First-principles data

At the PBE+D3(BJ) level, hexagonal AlBN2 in P-6m2, no. 187 (pressurized to 8 GPa) shows a lattice constant a of 2.842 Å, a lattice constant c of 5.886 Å, a density of 2.653 g/cm³, a mean distance to the nearest neighbour of 1.641 Å, a shortest distance from N to its first shell of neighbours of 1.641 Å and a longest distance from N to its first shell of neighbours of 1.641 Å.
According to PBE+D3(BJ), orthorhombic AlB6N7 in Fmm2, no. 42 (pressurized to 4 GPa) has a hole mass (harmonic mean over directions) of 1.098 m_e.
At the r²SCAN level, tetragonal Sn2CGe in P-4m2, no. 115 shows an elastic Debye temperature of 326.8 K.
At the PBE level, a sheet of BiI3 shows a calculated band gap of 2.57 eV.
At the SevenNet-0 (machine-learned potential) level, rhombohedral Mn2CoNiSb2 in R3m, no. 160 (pressurized to 6 GPa) shows a volume of 15.9 Å³ per atom.
At the HSE06@PBE level, a sheet of CdSeMoO6 (under an in-plane biaxial strain of +1.5%) shows an electron affinity of 4.64 eV.
At the PET-OMat-S (machine-learned potential) level, MnPtAs in F-43m (remark: without LO-TO splitting) shows a highest zone-center phonon of 191 cm⁻¹.
According to PBE, M'-YTaO4 (uniaxial [010] strain of -0.5%) has a calculated smallest direct gap of 4.382 eV. Experimentally, unstrained YTaO4 (C2/c) has an optical gap of 5.0 eV (single crystal, absorption edge from Tauc plots of polarized transmittance).
At the r²SCAN level, Ba2HfRuO6 in P4/mmm (+1.6% biaxial strain in the (001) plane) (remark: not the ground state) shows a lattice constant a of 4.159 Å, a lattice constant c of 8.092 Å, a density of 7.712 g/cm³, a mean distance to the nearest neighbour of 2.202 Å, a shortest distance from Ba to its first shell of neighbours of 2.851 Å and a longest distance from Ba to its first shell of neighbours of 2.953 Å.
According to PBE+D3, a sheet of MgAl2S4 has an ionization energy of 5.37 eV.
According to LDA, trigonal ordered Cd0.5Zn0.5S0.5Se0.5 in P3m1, no. 156 has a lowest optical phonon at the zone centre (negative if imaginary) of 32.16 cm⁻¹.
According to PBEsol, L21 VMn2Al (remark: doubtful) has a density of states within about 0.4 eV of the Fermi level of 0.695 states/eV per atom and a largest spin moment on one atom of 1.343 μB. Measurements on it find an ordered moment of 1.5 μB (for Mn, give or take 0.3, by neutron diffraction).
At the revPBE+D3 level, monoclinic ordered Ga0.5Al0.5Sb in Cm, no. 8 (remark: doubtful: it includes the strain energy of another functional's geometry) shows a formation energy of -0.17 eV per atom.
At the PBEsol level, trigonal LaBiAl2O6 in P-3m1, no. 164 shows a bulk modulus of 159 GPa.
According to HSE06@PBE, InAl2PAs2 in I-4m2 has a calculated band gap of 1.99 eV.
At the PBEsol level, monoclinic ordered Sn0.4Si0.6C in Cm, no. 8 shows a calculated band gap of 1.00 eV.